Simulation summary

| Crystal | Space group | Case | Functional | Remark | Result | experiment |
|---|---|---|---|---|---|---|
| CaGaAlSe2S2 | P21 | +1.6% biaxial strain parallel to (010), zero out-of-plane strain | r²SCAN | - | lowest q = 0 optical phonon frequency ν_opt (minus sign if imaginary) 39.90 cm-1; one-third of the trace of the high-frequency dielectric tensor 4.947; mean long-wavelength refractive index 2.224 | - |
| Sr2AuSb | Fm-3m | - | r²SCAN | - | Voigt–Reuss–Hill shear modulus 24.25 GPa; E_Hill 60.79 GPa; single-crystal elastic constant C11 88.50 GPa; single-crystal elastic constant C12 17.37 GPa; single-crystal elastic constant C44 18.69 GPa | - |
| CoRhO4 | P2/m | - | rVV10 | doubtful | frequency of the highest optical mode at Γ in the computed cell 550.3 cm-1 | - |
| Zr2PtH2 | I4/mmm | - | SevenNet-0 (machine-learned potential) | - | lowest q = 0 optical phonon frequency ν_opt (minus sign if imaginary) 39.87 cm-1 | - |
| ScBSe3 | R-3c | - | LDA | - | conduction-band effective mass 0.69 m_0 | - |
| L12 TiAl3 | - | +1% biaxial strain parallel to (001) | WC | - | mean atomic volume 16 Å3/atom | - |
| Cu2SiS3 | Cmc21 | +1% uniaxial strain along [100] | r²SCAN | - | εs 10 | - |
| CsAuZnTe2 | Cmme | - | r²SCAN | - | directional harmonic mean hole mass ⟨1/mh*⟩⁻¹ 0.568 m_0 | - |
| CoIn | Pm-3m | lattice parameters set to RhIn values | PBEsol | - | theoretical band gap 0.0 eV | - |
| Fe3N2 | I4/mmm | under uniaxial strain of +0.75% in the [100] direction | rev-vdW-DF2 | not the ground state | magnetic moment per atom 0.0 Bohr magnetons per atom | - |
| YPdP | P63/mmc | +1% biaxial strain parallel to (0001) | HISS | doubtful: the k-mesh, or the interpolation on it, may be too coarse | DOS within ~0.2 eV of EF 0.226 states/eV per atom | - |
| β-MnB | - | - | r²SCAN | - | maximum distance from Mn to its first-shell neighbors 2.219 Å | - |
| Cd3HgSeTe3 | R3m | - | HSE06 | - | theoretical band gap 0.8 eV | - |
| Mg3ZnTe4 | R-3m | - | optB86b-vdW | - | formation energy per atom -0.7 eV per atom | - |
| Cu2Ga2STe3 | C2 | +5.4% shear strain between [100] and [010] | MS1 | - | energy relative to the unstrained structure 9.650 meV atom⁻¹; shear stress 2.216 GPa | - |
| SiPb | Ibam | lattice parameters set to SiSn values | HSE06 | doubtful | DOS within ~0.2 eV of EF 0.468 states/eV per atom | - |
| HfWS2Te2 | P3m1 | - | r2SCAN+rVV10 | - | mean atomic volume 24 Å3/atom | - |
| Al4TiO8 | C2/m | - | HSEsol | - | mean atomic volume 10 Å3/atom | - |
| Hf4NiCu | P4/mmm | - | HSE06 | - | mean atomic volume 18 Å3/atom | - |
| Ba5Bi2OS | P4/mmm | - | PBEsol | - | formation energy per atom -1.6 eV per atom | - |
| BeOsSn | I4mm | - | r²SCAN | - | mean atomic volume 14 Å3/atom | - |
| LiSn2I5 | C2 | under uniaxial strain of +1% in the [100] direction | mBEEF | - | mean atomic volume 42 Å3/atom | - |
| Pd4InGaAl4 | C2/m | under 6 GPa pressure | r²SCAN | - | mean atomic volume 16 Å3/atom | - |
| MgPb3Sn2Te6 | C2/m | under 2 GPa pressure | HSE06 | - | theoretical minimum vertical band gap 0.824 eV | - |
| GaGeTe | C2/m | - | r2SCAN+rVV10 | - | theoretical band gap 0.5 eV | - |
| BaYAgSSe2 | Cmcm | - | DD-RSH-CAM | - | theoretical band gap 2.7 eV | - |
| Li2AuGe | F-43m | - | r²SCAN | - | dimensionless electron–phonon coupling λel-ph 0.520; electronic mean free path at T = 300 K 8.723 nm | - |
| K2Na2ThS4 | C2/m | - | r2SCAN+D4+SOC | - | theoretical minimum vertical band gap 3.110 eV | - |
| In4Au4BiSb3 | P-43m | - | HSE03 | - | mean atomic volume 26 Å3/atom | - |
| RuGa2 | Fddd | under 9 GPa pressure | PBEsol on HSE06 bands + SOC | - | electron mobility (directional average, 300 K) 16.42 cm²/(V s); directionally averaged hole mobility at 300 K 752.5 cm²/(V s) | RuGa2 (Fddd): hole mobility 129 cm²/(V s) (polycrystal, 95% dense, 1.1e+18 carriers per cm³, 300 K, Hall mobility, Hall effect) |
| Hf3SSe3Te2 | P3m1 | - | rVV10 | - | bulk modulus 33 GPa | - |
| SiGe | R-3m | +3% biaxial strain parallel to (11-20) | Tersoff (force field) | - | lowest q = 0 optical phonon frequency ν_opt (minus sign if imaginary) 83.41 cm-1 | - |